ZrSn2PtSe8 in C2/m | MACE-MPA-0 (machine-learned potential) | energy of formation: -0.56 eV per atom
Li2N2S3O3 in C2, monoclinic, +2% uniaxial strain along [100], other dimensions held | PET-OMat-S (machine-learned potential) | energy relative to the unstrained cell: 0.570 meV/atom | uniaxial stress, positive in tension: 0.583 GPa
W4GaS8 in F-43m, -0.75% biaxial strain in the (001) plane | GGA-PBE | density: 7.531 g/cm³ | mean distance to the nearest neighbour: 2.347 Å | shortest distance from S to its first shell of neighbours: 2.321 Å | longest distance from S to its first shell of neighbours: 2.603 Å | strain normal to the (001) plane: 0.669 %
NiBi2SnO6 in R3, rhombohedral | r²SCAN (remark: doubtful) | hole mass (harmonic mean over directions): 4.000 m_e
GeSi5 in I-4m2, tetragonal | r²SCAN | theoretical band gap: 0.75 eV
Cd5SeTe4 in I-4, tetragonal | GGA-PBEsol | hole mass (harmonic mean over directions): 0.134 m_e
In4S5Se in C2, monoclinic, +0.8% biaxial strain in the (010) plane | GGA-PBE | lattice constant a: 11.75 Å | lattice constant b: 6.637 Å | lattice constant c: 7.261 Å | density: 4.916 g/cm³ | mean distance to the nearest neighbour: 2.598 Å | shortest distance from Se to its first shell of neighbours: 2.726 Å
NiW3 in Fm-3m | EAM (force field) | lowest optical phonon at the zone centre (negative if imaginary): 178.7 cm⁻¹
TiV2NbO8 in Cmmm, orthorhombic, -1.2% biaxial strain in the (100) plane | GGA-PBEsol | density of states within about 0.4 eV of the Fermi level: 0.438 states/eV per atom | spin polarisation near the Fermi level: 78.97 % | largest spin moment on one atom: 0.985 μB | energy relative to the unstrained cell: 5.433 meV/atom | mean in-plane stress, positive in tension: -7.217 GPa
LaYNb2O8 in C2 | MS2 (remark: doubtful: it includes the strain energy of another functional's geometry) | energy of formation: -3.22 eV per atom
In3B3P5As in P3m1, +1% uniaxial strain along [0001] | GGA-PBE | density of states within about 0.4 eV of the Fermi level: 0.128 states/eV per atom | energy relative to the unstrained cell: 1.239 meV/atom | uniaxial stress, positive in tension: 2.085 GPa
AgCuNiSn in Pmm2, orthorhombic | r²SCAN | density of states within about 0.2 eV of the Fermi level: 0.388 states/eV per atom
rutile MgF2 in P42/mnm | GLLB-SC | mean electron mass: 0.60 electron masses
Mn3CoNi8 in P4/mmm, tetragonal | MEAM (force field) | bulk modulus: 177 GPa
LaIr3Si2 in P6/mmm | r²SCAN | density of states within about 0.2 eV of the Fermi level: 0.235 states/eV per atom
Bi2OSe2, sheet | HSE | theoretical band gap: 1.62 eV
TiO2 in P3221, trigonal, +1.6% biaxial strain in the (0001) plane | rev-vdW-DF2 | lowest optical phonon at the zone centre (negative if imaginary): -65.91 cm⁻¹
YInN2 in R-3m | GGA-PBEsol | hole mass (harmonic mean over directions): 0.616 m_e
YAg in Cmcm, orthorhombic | PET-MAD-S 1.6 (machine-learned potential) | shear modulus (Hill average): 20.49 GPa | Young's modulus (Hill average): 55.44 GPa | Poisson's ratio (Hill average): 0.353 | longitudinal speed of sound in a polycrystal: 3.690 km/s | transverse speed of sound in a polycrystal: 1.761 km/s | elastic Debye temperature: 202.4 K
Cr2MoO6 in Aea2, orthorhombic | PBE+U | volume: 12.6 Å³ per atom
CrTaSe4, ultrathin sheet | GGA-PBEsol | net moment: 0.42 μB per atom
HfW in Cmmm, orthorhombic | r²SCAN | volume: 18.2 Å³ per atom
Ga3AlP3As in R3m, rhombohedral, -4.5% biaxial strain in the (11-20) plane, other dimensions held | GFN1-xTB (tight binding) | energy relative to the unstrained cell: 50.89 meV/atom | mean in-plane stress, positive in tension: -9.036 GPa
rutile MnF2, +3.6% biaxial strain in the (001) plane | LDA+U (remark: not the ground state) | lowest optical phonon at the zone centre (negative if imaginary): 76.62 cm⁻¹
Pt7FeNi8 in Fmmm, orthorhombic, on the lattice of Mn7FeNi8 | DFT-LDA | density of states within about 0.4 eV of the Fermi level: 1.444 states/eV per atom | spin polarisation near the Fermi level: -15.00 % | largest spin moment on one atom: 2.843 μB
B2 CoAl | GGA-PBE | energy of formation: -0.58 eV per atom [observed: formation enthalpy -26.4 kcal/mol (CsCl type)]
HfAlC2 in R-3m, +2% biaxial strain in the (0001) plane | GGA-PBE | strain normal to the (0001) plane: -1.466 %
WP in P-6m2, hexagonal | GGA-PBE | volume: 14.7 Å³ per atom [observed: WP (Pnma): volume 14.39 Å³/atom (diffraction)]
Mg2GeO2S2 in Cm, monoclinic | MACE-MPA-0 (machine-learned potential) | lowest optical phonon at the zone centre (negative if imaginary): 31.04 cm⁻¹
rhombohedral perovskite LaAlO3 | GGA-PBEsol | static permittivity: 26.7 [observed: static permittivity 24 (single crystal, 300 K, at 10 GHz)]
Ga6AlInP8 in Pm, monoclinic, +1.6% uniaxial strain along [010] | GGA-PBE | volume: 21.7 Å³ per atom
GaAsP2Se6 in R3 | DFT-LDA | volume: 23.3 Å³ per atom